Calculated properties

orthorhombic YMnAlS4 [Imma], Ga(Al) defect, 1 in 4 by HSE12 (remark: not the ground state) → theoretical widest gap near the Fermi level 1.198 eV, theoretical gap between filled and empty levels 1.198 eV, net spin moment of the cell 20 μB, largest spin moment on one atom 4.615 μB
tetragonal Ga2S2Te [I4_1md], Se(Ga) defect, 1 in 12 by DFT (r2SCAN) → theoretical widest gap near the Fermi level 1.564 eV, theoretical gap between filled and empty levels 0.172 eV
BaCuAsS4 [I-4], neutral S interstitial, 28-atom cell by M11 → theoretical widest gap near the Fermi level 6.802 eV, theoretical gap between filled and empty levels 6.802 eV
monoclinic Hf5S5Se3Te2 [Cm], neutral V(S) defect (site 3 of 5), 30-atom cell by HSE06+D3(BJ) → theoretical widest gap near the Fermi level 0.591 eV, theoretical gap between filled and empty levels 0.000 eV
monoclinic ZnN6 [C2], Mg(Zn) defect, 1 in 6 by RS-DDH → theoretical widest gap near the Fermi level 6.236 eV, theoretical gap between filled and empty levels 6.236 eV
monoclinic CdHgZn2Te4 [Cm], Ga(Hg) defect, 1 in 4 by hybrid DFT (HSE06) → theoretical widest gap near the Fermi level 0.755 eV, theoretical gap between filled and empty levels 0.000 eV
monoclinic barium thiosilicate [P2_1/m], neutral Li(i) defect, 28-atom cell by hybrid DFT (HSE06) (remark: doubtful: the cell may not be fully relaxed) → theoretical widest gap near the Fermi level 3.731 eV
Pb2SnSTe2 [P3m1] by hybrid DFT (HSE06) → theoretical widest gap near the Fermi level 0.817 eV, theoretical gap between filled and empty levels 0.817 eV
monoclinic Ba2Nb2O7 [P2_1] by vdW-DF-C09 → theoretical widest gap near the Fermi level 2.735 eV, theoretical gap between filled and empty levels 2.735 eV
Ga3Al2N2P3 [Cm] by r²SCAN+SOC → theoretical widest gap near the Fermi level 0.523 eV, theoretical gap between filled and empty levels 0.523 eV
tetragonal SrTiO3 [I4/mcm], Mn substituting for Ti, 1 in 8 by OFR2 → theoretical widest gap near the Fermi level 1.645 eV, theoretical gap between filled and empty levels 1.645 eV; vs expt.: undoped SrTiO3 (perovskite, I4/mcm): band gap 3.22 eV (single crystal, 8 K, photoluminescence)
cubic Sc2O3 [Ia-3] by DD-RSH-CAM → theoretical widest gap near the Fermi level 7.397 eV, theoretical gap between filled and empty levels 7.397 eV; vs expt.: band gap 6.3 eV (bixbyite)
trigonal Cd3HgZn2Te6 [P3m1], As(Te) defect (site 6 of 6), 4.17% As by hybrid DFT (HSE06) (remark: doubtful: differences from other cells or methods may come from unequal k-meshes, smearings or other settings) → theoretical widest gap near the Fermi level 1.025 eV
LiO2 [P21/c], F substituting for O (4-fold site), 1 in 32 by hybrid DFT (HSE06) → theoretical widest gap near the Fermi level 1.077 eV, largest spin moment on one atom 0.474 μB
rhombohedral CsZn2BO3Cl2 [R32] by HISS → theoretical widest gap near the Fermi level 6.495 eV, theoretical gap between filled and empty levels 6.495 eV
orthorhombic MgCd2SnO4 [Amm2], neutral Mg(Cd) defect, 32-atom cell by HSE06+D3(BJ) (remark: doubtful: a label or description may not fit the structure that was computed) → theoretical widest gap near the Fermi level 1.382 eV
orthorhombic cesium lead iodide [Cmcm], neutral V(Pb) defect, 30-atom cell by hybrid DFT (HSE06) (remark: doubtful: the moment doesn't fit the electron count, so bands are partly filled on this k-mesh) → theoretical widest gap near the Fermi level 2.541 eV, theoretical gap between filled and empty levels 0.000 eV, net spin moment of the cell 1.001 μB, largest spin moment on one atom 0.296 μB
kesterite copper zinc germanium sulfide, Na(Cu) defect (site 1 of 2), 1 in 10 by hybrid DFT (HSE06) → theoretical widest gap near the Fermi level 2.036 eV, theoretical gap between filled and empty levels 2.036 eV; vs expt.: undoped Cu2ZnGeS4 (I-4): band gap 2.25 eV (single crystal, spectroscopic ellipsometry at room temperature)
cubic perovskite barium stannate, Cs(Ba) defect, 1 in 8 by WC → theoretical widest gap near the Fermi level 0.428 eV, theoretical gap between filled and empty levels 0.000 eV; vs expt.: undoped BaSnO3 (cubic perovskite, Pm-3m): band gap 2.99 eV (single crystal, 300 K, optical absorption)
rhombohedral Cd4Zn3Te7 [R3m], Tl(Cd) defect (site 1 of 4), 1 in 12 by DFT (PBEsol) (remark: doubtful) → theoretical widest gap near the Fermi level 0.334 eV
rhombohedral magnesium cyanamide [R-3m], Ge(N) defect, 1 in 32 by DFT (PBEsol) → theoretical widest gap near the Fermi level 1.971 eV, theoretical gap between filled and empty levels 0.000 eV
monoclinic Cd3Zn3Se5Te [Cm], In(Cd) defect (site 2 of 3), 1 in 9 by hybrid DFT (HSE06) → theoretical widest gap near the Fermi level 1.433 eV, theoretical gap between filled and empty levels 0.000 eV
hexagonal YHfCoAs2 [P6_3mc] by B3PW91 (remark: doubtful) → theoretical widest gap near the Fermi level 0.628 eV, theoretical gap between filled and empty levels 0.628 eV
2H-silicon carbide [P6_3mc], Pd(Si) defect, 1 in 24 by r²SCAN+D3(BJ)-ATM → theoretical widest gap near the Fermi level 1.317 eV, theoretical gap between filled and empty levels 0.413 eV; vs expt.: undoped SiC (2H, P63mc): band gap 3.3 eV (298 K, indirect, approximate)
orthorhombic MgPb2SSe2 [Imm2], In(Pb) defect (site 2 of 2), 10% In by revTPSS → theoretical widest gap near the Fermi level 0.388 eV, theoretical gap between filled and empty levels 0.000 eV
Cd3Zn5S6Te2 [P3m1] by hybrid DFT (HSE06) → theoretical widest gap near the Fermi level 1.212 eV, theoretical gap between filled and empty levels 1.212 eV
tetragonal InGaAl2P4 [I-4], Ge(Al) defect (site 2 of 2), 1 in 10 by hybrid DFT (HSE06) → theoretical widest gap near the Fermi level 2.064 eV, theoretical gap between filled and empty levels 0.000 eV
ilmenite magnesium titanate, Ru(Ti) defect, 1 in 14 by hybrid DFT (HSE06) (remark: doubtful) → theoretical widest gap near the Fermi level 2.163 eV; vs expt.: undoped MgTiO3 (geikielite, R-3): band gap 3.7 eV
zinc-blende BP [F-43m] by DSH → theoretical widest gap near the Fermi level 2.040 eV, theoretical gap between filled and empty levels 2.040 eV; vs expt.: band gap 2.1 eV
triclinic Cs2Hg3Sn2S8 [P-1] by DFT (PBEsol) → theoretical widest gap near the Fermi level 1.578 eV, theoretical gap between filled and empty levels 1.578 eV
monoclinic FrAu2As [P2_1/m], Si(As) defect, 1 in 8 by hybrid DFT (HSE06) (remark: doubtful: the cell isn't fully relaxed) → theoretical widest gap near the Fermi level 1.006 eV, theoretical gap between filled and empty levels 0.000 eV
MnAlSi [Pnma] by revTPSS → theoretical widest gap near the Fermi level 0.625 eV, theoretical gap between filled and empty levels 0.625 eV